Computed values

| Crystal | Space group | Case | Theory | Remark | Result | expt. |
|---|---|---|---|---|---|---|
| rock-salt NaCl | Fm-3m | at 6 GPa | PET-OMAD-S (machine-learned potential) | - | shear modulus (Hill average) 22.18 GPa; Young's modulus (Hill average) 58.32 GPa; elastic constant C11 116.7 GPa; elastic constant C12 20.30 GPa; elastic constant C44 12.39 GPa; Poisson's ratio (Hill average) 0.315 | NaCl (Fm-3m) at ambient pressure: Young's modulus = 38 GPa (polycrystal, 298 K), C11 = 57.33 GPa (4.2 K); NaCl (NaCl structure, Fm-3m) at ambient pressure: C12 = 12.6 GPa (298 K, adiabatic); NaCl (halite, Fm-3m) at ambient pressure: shear modulus = 15 GPa, C44 = 12.75 GPa (single crystal, 290 K), Poisson's ratio = 0.252 |
| ScYN2 | P4/nmm | - | DFT-r2SCAN | - | formation energy -2.06 eV/atom | - |
| B2 ZrRu | Pm-3m | at 8 GPa | DFT-r2SCAN | - | electron-phonon coupling constant λ 0.162; electrons' mean free path at 300 K 35.65 nm | - |
| BeTe | F-43m | at 6 GPa | GW (G0W0 from LDA) | - | calculated smallest direct gap 4.577 eV | BeTe (F-43m) at ambient pressure: smallest direct gap = 4.1 eV (298 K) |
| Ti | Fm-3m | - | DFT-PBE | - | density of states within about 0.2 eV of the Fermi level 1.725 states/eV per atom; mean Fermi velocity 3.364 10⁵ m/s | - |
| YZr3B8 | P6/mmm | - | DFT-PBEsol | - | bulk modulus 230 GPa | - |
| hexagonal Li3Sb | P63/mmc | - | GLLB-SC | - | hole mass (harmonic mean over directions) 0.488 m_e | - |
| B1 NaBr | - | biaxial ε_∥ = +1%, (111) plane | DFT-PBEsol | without LO-TO splitting | highest zone-center phonon 135 cm-1 | NaBr (Fm-3m): highest zone-centre phonon = 135 cm⁻¹ (film, far-infrared transmission) |
| AlN | - | - | DFT-PBE | - | electron effective mass 0.30 m_e | - |
| Cs2PtC2 | P-3m1 | - | DFT-PBEsol | - | lowest optical phonon at the zone centre (negative if imaginary) 26.61 cm⁻¹; mean lattice thermal conductivity at 300 K 6.471 W/(m K); lattice thermal conductivity across the c axis at 300 K 1.144 W/(m K); lattice thermal conductivity along the c axis at 300 K 17.12 W/(m K); mean lattice thermal conductivity at 300 K with a single isotope of each element 6.521 W/(m K) | - |
| antifluorite Mg2Si | - | biaxial ε_∥ = +0.5%, (110) plane | PET-OMAD-S (machine-learned potential) | - | volume 21.2 Å³/atom | unstrained Mg2Si (Fm-3m): volume = 21.34 Å³/atom (diffraction) |
| YLuCo6B4 | P6/mmm | - | DFT (LDA) | - | density of states within about 0.4 eV of the Fermi level 0.616 states/eV per atom; energy of mixing from YCo3B2 and LuCo3B2 in the P6/mmm structure 1.057 meV/atom | - |